orthorhombic Zr₃AlO in Cmcm, no. 63, neutral Zr vacancy (15-fold site), 30-atom host supercell, chemical potentials taken from the elemental phases
functional: r2SCAN
E_form: 2.7 eV

triclinic ordered Sn₀.₃₁₂₅Ge₀.₆₈₇₅ in P1, no. 1, neutral Ge vacancy (site 11 of 11), supercell size: 48 atoms
functional: HISS
remark: doubtful
electronic density of states near the Fermi level (within about 0.4 eV): 0.141 states/eV per atom

monoclinic VCr₅Mo in P2₁/m, no. 11
functional: BEEF-vdW
formation energy from the elements: 0.0 eV per atom

rhombohedral BaCuZn₂ in R3m, no. 160
functional: PBEsol
theoretical E_gap: 0.0 eV

orthorhombic Fe₅Si in Cmmm, no. 65, (010)-oriented surface, 17.7 Å thick
functional: r2SCAN
remark: doubtful
electron work function: 4.9 eV

aluminum arsenide, Fe-on-Al substitution, substitution level 1/27
functional: r2SCAN
unit-cell parameter a: 5.677 Å
average nearest-neighbor distance at the 4-coordinate dopant site: 2.443 Å
atomic volume change ΔΩ/Ω0: -0.062 %

monoclinic Na₄Zn₂TiSnS₂Se₆ in Cm, no. 8
functional: MACE-MPA-0+D3(BJ) (machine-learned potential)
formation energy from the elements: -0.9 eV per atom

chalcopyrite silver aluminum sulfide, Re-on-Ag substitution, substitution level 1/8
functional: WC
remark: doubtful: it includes the strain energy of another functional's geometry
ΔE_sub: 4.5 eV

cubic Rb₂KRhF₆ in Fm-3m, no. 225, (110)-oriented surface, 9.4 Å thick
functional: PBEsol
E_vac − E_VBM: 4.5 eV

ScSbSe₂Te, neutral Te vacancy (next to 3 Sb) in a sheet, 30-atom host supercell, chemical potentials taken from the elemental phases
functional: PBEsol
E_form: 1.4 eV

orthorhombic HfWSi in Pnma, no. 62, Ir-on-W substitution, substitution level 1/8
functional: r2SCAN
unit-cell parameter a: 6.887 Å
b-axis length: 3.532 Å
c: 8.088 Å
average nearest-neighbor distance at the 6-coordinate dopant site: 2.649 Å
atomic volume change ΔΩ/Ω0: -0.253 %

orthorhombic MgTeMoO₆ in P2₁2₁2, no. 18, sheet, 2-layer stack
functional: rVV10
E_vac − E_VBM: 8.1 eV

monoclinic ZrSSe in Cm, no. 8
functional: HSE06+D3
volume: 25 Å^3/atom

monoclinic ScAgF₄ in P2₁/c, no. 14, (010)-oriented surface, 10.3 Å thick
functional: PBEsol
average nearest-neighbor distance: 2.017 Å
film thickness (nucleus to nucleus): 9.669 Å
minimum nearest-neighbour distance: 1.902 Å

trigonal Rb₂MgCrH₆ in P-3m1, no. 164
functional: SevenNet-l3i5 (machine-learned potential)
second-order elastic constant C44: 8.04 GPa
highest Gamma-point phonon wavenumber of the calculated cell: 1601 cm^-1
Voigt-Reuss-Hill Poisson ratio ν_VRH: 0.170
polycrystalline P-wave velocity: 3.310 km s⁻¹
transverse wave speed cT in a polycrystalline solid: 2.087 km s⁻¹
Debye temperature (elastic): 267.2 K

orthorhombic Pd₅Sn in Cmme, no. 67, (110)-oriented surface, 4.5 Å thick
functional: r2SCAN
average nearest-neighbor distance: 2.747 Å
film thickness (nucleus to nucleus): 2.341 Å
minimum nearest-neighbour distance: 2.714 Å

perovskite calcium titanate in Pnma, no. 62, Sc-on-Ca substitution, substitution level 1/8
functional: r²SCAN+rVV10
remark: doubtful: it includes the strain energy of another functional's geometry
ΔE_sub: -0.1 eV

orthorhombic ZnP₂O₄H₄ in Pmma, no. 51, F-on-O substitution (2-fold site), substitution level 1/16
functional: HSE06+D3(BJ)
theoretical widest band gap in the vicinity of the Fermi level: 4.761 eV
theoretical energy gap between occupied and unoccupied states: 0.000 eV

ZrIrSi in Pnma, (100) surface, 6.5 Å film
functional: HISS+SOC
remark: doubtful: it includes the strain energy of another functional's geometry
surface energy γ: 2.7 J/m²

tetragonal SrCuGaSi₂ in I-4m2, no. 119, (100)-oriented surface, 6.4 Å thick
functional: HSEsol
remark: doubtful
electron work function: 4.0 eV

Mg4CuZn, (100) film, about 13 Å thick
functional: PBEsol
electron work function: 3.5 eV

rhombohedral ordered Hg₀.₇₅Zn₀.₂₅Te in R3m, no. 160, (11-20)-oriented surface, 11.3 Å thick
functional: HISS
remark: doubtful: it includes the strain energy of another functional's geometry
surface energy γ: 0.2 J/m²

ε-FeSi-type nickel monosilicide
functional: r2SCAN
electronic density of states near the Fermi level (within about 0.4 eV): 0.323 states/eV per atom

monoclinic ordered MoSe₁.₈Te₀.₂ in Cm, no. 8, sheet, 2-layer stack
functional: LDA
theoretical minimum direct band gap: 1.190 eV
observed: MoSe1.8Te0.2 (alloy, P63/mmc): optical gap = 1.49 eV (1 layer, photoluminescence peak)